DFT results

formula, symmetry, case, measured, method, remark, result
MnO₂, P4₂nm, at a pressure of 8 GPa, MnO2 (P42/mnm) at ambient pressure: ordered moment 2.34 μB (for Mn), r²SCAN, -, hole mass (harmonic mean over directions) 1.673 m_e; largest spin moment on one atom 2.353 μB
Bi₂Ge₂SeTe₄, Cm, -, -, r²SCAN, -, hole mass (harmonic mean over directions) 0.102 m_e
wolframite-type ScNbO4, P2/c, -, -, rSCAN, doubtful, hole mass (harmonic mean over directions) 3.044 m_e
tetragonal O₃PbTi, P4mm, biaxially strained by +0.8% in the (110) plane, -, PBE+U, -, "hole mass (harmonic mean over directions) 0.587 m_e; energy relative to the unstrained cell 0.598 meV/atom; mean in-plane stress, positive in tension 1.242 GPa"
Ba₂F₁₂TaY, C222, under uniaxial strain of -1% in the [010] direction, -, GGA-PBEsol, doubtful: the differences between the cells may be largely numerical noise or rounding, hole mass (harmonic mean over directions) 6.088 m_e
GeN₈Si₂Sn₃, Pm, -, -, GGA-PBEsol, doubtful, hole mass (harmonic mean over directions) 2.236 m_e
SiO2, P6222, -2.4% biaxial strain in the (0001) plane, -, GGA-PBEsol, doubtful, hole mass (harmonic mean over directions) 2.153 m_e; energy relative to the unstrained cell 6.983 meV/atom
Ga₂In₃N₆Sc, C2/m, -, -, r²SCAN, -, hole mass (harmonic mean over directions) 0.611 m_e
Ag₂CaO₂, C2/c, -, -, revPBE, doubtful, hole mass (harmonic mean over directions) 1.773 m_e
As₄Cd₂KRbY₂, Cm, -, -, GGA-PBEsol, -, hole mass (harmonic mean over directions) 0.379 m_e
ordered Ge₀.₂₅Si₀.₇₅O₂, Pmmm, biaxially strained by +0.8% in the (001) plane, -, GGA-PBEsol, -, "hole mass (harmonic mean over directions) 1.248 m_e; energy relative to the unstrained cell 2.331 meV/atom; mean in-plane stress, positive in tension 6.139 GPa"
cubic perovskite CaHfO₃, Pm-3m, -, -, rSCAN, doubtful, hole mass (harmonic mean over directions) 1.333 m_e